Calculations on TaVP₂ [Pmc2₁] with PBEsol yield a min. optical phonon freq. at Γ (imag. as negative) of 125.6 cm⁻¹.
With PBEsol+SOC, we obtain for HfPtGa [P-6m2] a min. optical phonon freq. at Γ (imag. as negative) of 93.93 cm⁻¹.
With r²SCAN, we obtain for quicklime [P4₂/mnm] (remark: doubtful) a min. optical phonon freq. at Γ (imag. as negative) of 73.03 cm⁻¹.
Calculations on L12 Rh₃V (+1.2% uniaxial strain along [001]) with HSE06 yield a min. optical phonon freq. at Γ (imag. as negative) of 107.1 cm⁻¹.
Calculations on Zn₂Co₂Ge [P3̄m1] with optPBE-vdW yield a min. optical phonon freq. at Γ (imag. as negative) of 112.2 cm⁻¹.
With PBEsol, we obtain for AgCuSc₂ [P4/mmm] a min. optical phonon freq. at Γ (imag. as negative) of 96.33 cm⁻¹.
Calculations on Sr2Y2NaAgSe6 [Amm2] with MACE-MPA-0 (machine-learned potential) yield a min. optical phonon freq. at Γ (imag. as negative) of 29.48 cm⁻¹.
With PBEsol, we obtain for AlPtTa [F4̄3m] a min. optical phonon freq. at Γ (imag. as negative) of 183.2 cm⁻¹ and an optical birefringence (extraordinary minus ordinary) of 0.000.
With HSE06, we obtain for NiNb₂ [P6₃/mmc] a min. optical phonon freq. at Γ (imag. as negative) of 84.22 cm⁻¹.
Calculations on tetragonal iron disilicide (-2.4% biaxial strain in the (001) plane) with rev-vdW-DF2 yield a min. optical phonon freq. at Γ (imag. as negative) of 229.8 cm⁻¹.
With PBEsol, we obtain for β-cristobalite silicon dioxide [I4̄2d] (+1.5% shear strain between [110] and [001]) a min. optical phonon freq. at Γ (imag. as negative) of 130.9 cm⁻¹.
Calculations on cadmium(II) oxide [Fm3̄m] (-1.2% biaxial strain in the (001) plane) with PBEsol yield a min. optical phonon freq. at Γ (imag. as negative) of 221.0 cm⁻¹.
Calculations on Cu₅ScS [P4/mmm] with SevenNet-l3i5 (machine-learned potential) yield a min. optical phonon freq. at Γ (imag. as negative) of 71.71 cm⁻¹.
Calculations on diplatinum silicide [I4/mmm] (+1.8% shear strain between [110] and [001]) with MACE-MPA-0 (machine-learned potential) yield a min. optical phonon freq. at Γ (imag. as negative) of 149.9 cm⁻¹.
Calculations on Al₄InSb₅ [I4̄] with r²SCAN yield a min. optical phonon freq. at Γ (imag. as negative) of 69.17 cm⁻¹, a mean high-frequency relative permittivity of 10.91 and an isotropically averaged refractive index n(λ → ∞) of 3.303.
Calculations on GaTa₂Ge [R3m] with PET-OMAD-S (machine-learned potential) yield a min. optical phonon freq. at Γ (imag. as negative) of 62.98 cm⁻¹.
Calculations on PdRhAs [F4̄3m] with vdW-DF3-opt1 yield a min. optical phonon freq. at Γ (imag. as negative) of 179.7 cm⁻¹.
Calculations on zirconium orthosilicate [P6₃mc] with rigid-ion Morse (force field) yield a min. optical phonon freq. at Γ (imag. as negative) of 13.27 cm⁻¹.
With PET-OMAD-S (machine-learned potential), we obtain for InIr₂Y₂ [Immm] (-1.5% biaxial strain in the (100) plane) a min. optical phonon freq. at Γ (imag. as negative) of 87.50 cm⁻¹.
With rVV10, we obtain for rhombohedral graphite (carbon) (+2% uniaxial strain along [11-20]) a min. optical phonon freq. at Γ (imag. as negative) of 859.3 cm⁻¹.
Calculations on Nb₂MoTaTi₂C₆ [C2] with PET-MAD-S 1.6 (machine-learned potential) yield a min. optical phonon freq. at Γ (imag. as negative) of 88.85 cm⁻¹.
With HSE06, we obtain for NiEuGe₃ [I4mm] a min. optical phonon freq. at Γ (imag. as negative) of 98.35 cm⁻¹.
Calculations on AlCu₂Ba [P6₃/mmc] with PBEsol yield a min. optical phonon freq. at Γ (imag. as negative) of 31.90 cm⁻¹, a ρab (phonon-limited, 300 K) of 16.07 μΩ cm, a phonon-induced electrical resistivity in the c direction at room temperature of 88.11 μΩ cm, a λe-ph of 0.412 and an electron MFP at room temperature of 6.666 nm.
With r2SCAN+rVV10, we obtain for tetradymite (Bi2Te2S) [R-3m] (+2.25% shear strain between [1-100] and [0001]) a min. optical phonon freq. at Γ (imag. as negative) of 35.30 cm⁻¹.
Calculations on NbSr₂O₄ [I4/mmm] (+1% uniaxial strain along [110]) with HSE06 yield a min. optical phonon freq. at Γ (imag. as negative) of 83.81 cm⁻¹.
With PBEsol, we obtain for YAlO3 [Pnma] (at 3 GPa) a min. optical phonon freq. at Γ (imag. as negative) of 131.3 cm⁻¹, a mean high-frequency relative permittivity of 4.157 and an isotropically averaged refractive index n(λ → ∞) of 2.039. Measurements on YAlO3 (Pnma) at ambient pressure find a refractive index of 1.95 (298 K, Ce-activated). Measurements on YAlO3 (orthorhombic distorted perovskite (Pbnm), Pnma) at ambient pressure find an electronic permittivity of 3.677 (single crystal, along a, 300 K, spectroscopic ellipsometry).
Calculations on titania [Pna2₁] with AM05 yield a min. optical phonon freq. at Γ (imag. as negative) of 10.75 cm⁻¹.
With PBEsol, we obtain for InPS3Se [P1] (-3% uniaxial strain along [001]) a min. optical phonon freq. at Γ (imag. as negative) of 62.97 cm⁻¹, a mean high-frequency relative permittivity of 6.565 and an isotropically averaged refractive index n(λ → ∞) of 2.562.
With HSE06, we obtain for CoPtO₂ [R3̄m] (+1.5% biaxial strain in the (10-10) plane) a min. optical phonon freq. at Γ (imag. as negative) of 167.2 cm⁻¹.
With HSE06, we obtain for Cs₃SeO₄F [P4̄3m] (on the lattice of Cs3TeO4F) a min. optical phonon freq. at Γ (imag. as negative) of 36.84 cm⁻¹.
With PET-OMAD-S+D3(BJ) (machine-learned potential), we obtain for SnSc₂Se₅ [P1̄] a min. optical phonon freq. at Γ (imag. as negative) of -31.27 cm⁻¹.
Calculations on lithium hydrogen selenide [Cc] (-1.6% uniaxial strain along [001]) with PET-OMat-S (machine-learned potential) yield a min. optical phonon freq. at Γ (imag. as negative) of 76.05 cm⁻¹.